DFT results

GeO2 (germanium dioxide), (001)-oriented slab, about 9 Å thick, with Se for the outermost O by DFT-HSE06 => theoretical bandgap energy 2.33 eV
RbBH4 (rubidium borohydride), (001)-oriented slab, about 10 Å thick (on the ordered crystal's own axes), with F for the outermost H by DFT-PBE => theoretical bandgap energy 5.29 eV
ferroelectric orthorhombic hafnium oxide, (100) facet, 7.9 Å film by HSE06@PBE => theoretical bandgap energy 5.86 eV; vs measured: bulk HfO2 (phase not stated): band gap = 5.78 eV
cubic perovskite potassium zinc fluoride (Pm-3m) by DFT-PBE => theoretical bandgap energy 3.64 eV
K2NaAlAs2 (Ibam), (010) facet, 22.7 Å film by DFT-r2SCAN => theoretical bandgap energy 1.19 eV
CdBiO2Cl (P21/m), two-dimensional structure, 1 layer by HSE06@PBE => theoretical bandgap energy 4.26 eV
α-germanium selenide, two-dimensional structure, 3 layers by HSE06@PBE => theoretical bandgap energy 1.38 eV; vs measured: GeSe (Pnma): band gap = 1.26 eV (nanostructure, 4 layers, diffuse reflectance)
yellow thallium iodide by rev-vdW-DF2 => theoretical bandgap energy 1.98 eV; vs measured: band gap = 2.8 eV